Simulation summary

- cubic CdS (F-43m), at p = 4 GPa: SevenNet-l3i5 (machine-learned potential) volume 24.6 A^3/atom [measured: CdS (F-43m) at ambient pressure: volume = 24.81 Å³/atom (diffraction)]
- rhombohedral AgCuGa (R3m): PET-OMAD-S (machine-learned potential) volume 14.6 A^3/atom
- monoclinic NaAgSc2S4 (C2/m), at p = 1 GPa: PBEsol volume 18.7 A^3/atom
- tetragonal PtAu (P4/mmm), (110)-plane biaxial strain: -1%: EAM (force field) volume 16.9 A^3/atom